Simulation summary

At the MS-PBEl level, RhRuZrMg [P-42m] shows a DOS near EF (about ±0.4 eV) of 0.507 states/eV per atom.

At the DFT-r2SCAN level, Sr4N2BrI [R-3m] shows a calculated band-gap energy of 2.3 eV.

At the DFT-HSE06 level, BiCoRh2 [I4/mmm] (spins up-up-down) (remark: doubtful) shows a total energy relative to the calculation initialised with parallel magnetic moments of 66.33 meV per Co atom.

At the WC level, Pt4UB [P6/mmm] shows a DOS near EF (about ±0.4 eV) of 1.377 states/eV per atom, a spin polarisation of the electronic states near the Fermi level of 74.11 % and a largest local magnetic moment (spin contribution) of 2.053 Bohr magnetons.

At the DFT-PBEsol level, Mg2Cu3SbO6 [R-3c] (-1.6% biaxial strain in the (10-10) plane) shows an E_strain of 7.185 meV per atom and a half-trace of the in-plane stress tensor (compression negative) of -5.543 GPa.

At the rSCAN level, hexagonal close-packed titanium shows a mean Fermi speed of 2.931 10⁵ m/s.

According to DFT-r2SCAN, BaCa2Sn4 [Immm] has a volume per atom of 33 Å³ per atom.

According to r2SCAN+D3(BJ), WCu6Ti5 [Cmmm] has a heat of formation of 0.0 eV/atom.

At the HSEsol level, CoPtAs [F-43m] shows a calculated band-gap energy of 0.0 eV.

At the PET-OMAD-S (machine-learned potential) level, Zn2Sn5Se3Te4 [Imm2] shows a heat of formation of -0.3 eV/atom.

At the DFT-r2SCAN level, Al9NiRu2Ta4 [P4mm] (-4.5% biaxial strain in the (001) plane) shows a cell parameter a of 3.726 angstrom, a lattice constant c of 16.91 angstrom, a crystal density of 8.681 g/cm³, a mean distance to the closest neighbouring atom of 2.611 angstrom, a shortest Ta–neighbor distance in the first coordination shell of 2.635 angstrom and a longest Ta–X distance (X = first-shell neighbor) of 2.902 angstrom.

When unstrained In3Ni2 (P-3m1) is measured, the volume is 17.65 Å³/atom (diffraction). According to SG4, In3Ni2 [P-3m1] (-1.2% uniaxial strain along [0001]) has a volume per atom of 17 Å³ per atom.

At the DFT-r2SCAN level, Pd4CuIn5 [P3m1] shows a DOS near EF (about ±0.2 eV) of 0.415 states/eV per atom.

According to DFT-r2SCAN, Ir2CoCr13 [P4/mmm] (on the lattice of Fe13CoIr2) (remark: doubtful) has a net magnetization of 0.5 Bohr magnetons per atom.

At the DFT-PBEsol level, PdCo3Fe4B4 [Amm2] shows a heat of formation of -0.3 eV/atom.

According to vdW-DF-C09, VW2Se4Te2 [P3m1] has a DOS near EF (about ±0.2 eV) of 0.229 states/eV per atom, a spin polarisation of the electronic states near the Fermi level of -13.95 % and a largest local magnetic moment (spin contribution) of 0.837 Bohr magnetons.